First-principles data

- MgGeP2 (I-42d), +2% biaxial strain in the (100) plane, other dimensions held: r2SCAN (remark: without LO-TO splitting) highest zone-center phonon frequency 369 cm⁻¹
- lithium silver fluoride LiAg₄F₅ (No. 87): PBEsol (remark: without LO-TO splitting) highest zone-center phonon frequency 365 cm⁻¹
- LaFBrI (No. 160): BEEF-vdW (remark: without LO-TO splitting) highest zone-center phonon frequency 260 cm⁻¹
- NbTaSrBa₃Se₉ (No. 156): PBEsol (remark: without LO-TO splitting) highest zone-center phonon frequency 276 cm⁻¹
- strontium aluminum sulfide SrAl₂S₄ (No. 97): r2SCAN (remark: without LO-TO splitting) highest zone-center phonon frequency 519 cm⁻¹
- B11 AgTi (No. 129), +2.4% strain along [110], no Poisson relaxation: MACE-MPA-0 (machine-learned potential) (remark: without LO-TO splitting) highest zone-center phonon frequency 273 cm⁻¹
- BaCa₄Cd intermetallic (No. 123), (001) plane strained biaxially by -3%: HSE06 (remark: without LO-TO splitting) highest zone-center phonon frequency 146 cm⁻¹
- BeGePAs (No. 24): r2SCAN (remark: without LO-TO splitting) highest zone-center phonon frequency 568 cm⁻¹
- galena (PbS) (No. 225), +1.5% shear, axes [110] and [001]: rev-vdW-DF2 (remark: without LO-TO splitting) highest zone-center phonon frequency 59 cm⁻¹ [observed: unstrained PbS (Fm-3m): highest zone-centre phonon 65 cm⁻¹ (at 300 K)]
- hafnium titanium carbide Hf₂TiC₂ (No. 166): PBEsol (remark: without LO-TO splitting) highest zone-center phonon frequency 620 cm⁻¹
- CuMg₃Zn₂ intermetallic (No. 38), lattice fixed to that of AgMg₃Zn₂: HSE06 (remark: without LO-TO splitting) highest zone-center phonon frequency 286 cm⁻¹
- InYCO (No. 166): r2SCAN (remark: without LO-TO splitting) highest zone-center phonon frequency 589 cm⁻¹
- Zr₂PdAg₃In₂ intermetallic (No. 115): MACE-MPA-0 (machine-learned potential) (remark: without LO-TO splitting) highest zone-center phonon frequency 178 cm⁻¹
- CdO (I4/m): HSE06 (remark: without LO-TO splitting) highest zone-center phonon frequency 562 cm⁻¹ [observed: CdO (rocksalt, Fm-3m): highest zone-centre phonon 262 cm⁻¹ (infrared measurements)]
- Sc2RuIn (P4/mmm), at 4.5 GPa: PET-OMAD-S (machine-learned potential) (remark: without LO-TO splitting) highest zone-center phonon frequency 308 cm⁻¹
- CuGeP₂ (No. 122), (001) plane strained biaxially by -1%: PET-OMat-S (machine-learned potential) (remark: without LO-TO splitting) highest zone-center phonon frequency 346 cm⁻¹
- AlIn₂PSb₂ (No. 156): PET-OMat-S (machine-learned potential) (remark: without LO-TO splitting) highest zone-center phonon frequency 400 cm⁻¹
- rhombohedral Sb (No. 166), +2.25% shear, axes [1-100] and [0001]: PET-OMAD-S (machine-learned potential) (remark: without LO-TO splitting) highest zone-center phonon frequency 134 cm⁻¹ [observed: unstrained Sb (rhombohedral beta-phase (grey arsenic type), R-3m): highest zone-centre phonon 149.2 cm⁻¹ (Raman spectroscopy)]
- BaPtZn intermetallic (No. 194), -1% uniaxial strain parallel to [11-20]: PBEsol (remark: without LO-TO splitting) highest zone-center phonon frequency 185 cm⁻¹
- sodium gadolinium selenide NaGdSe₂ (No. 166), (0001) plane strained biaxially by -1.6%: HSE06 (remark: without LO-TO splitting) highest zone-center phonon frequency 192 cm⁻¹
- Sr₂Ag intermetallic (No. 58), at a pressure of 1 GPa: HSE06 (remark: without LO-TO splitting) highest zone-center phonon frequency 130 cm⁻¹
- gamma′-AlNi₃: HISS (remark: without LO-TO splitting) highest zone-center phonon frequency 342 cm⁻¹
- CuC₂N₃ (No. 63): r²SCAN+D3(BJ) (remark: without LO-TO splitting) highest zone-center phonon frequency 2439 cm⁻¹ [observed: highest zone-centre phonon 2294 cm⁻¹ (powder, Raman and infrared spectroscopy)]
- Cr₃Al intermetallic (No. 225): r2SCAN (remark: doubtful; without LO-TO splitting) highest zone-center phonon frequency 357 cm⁻¹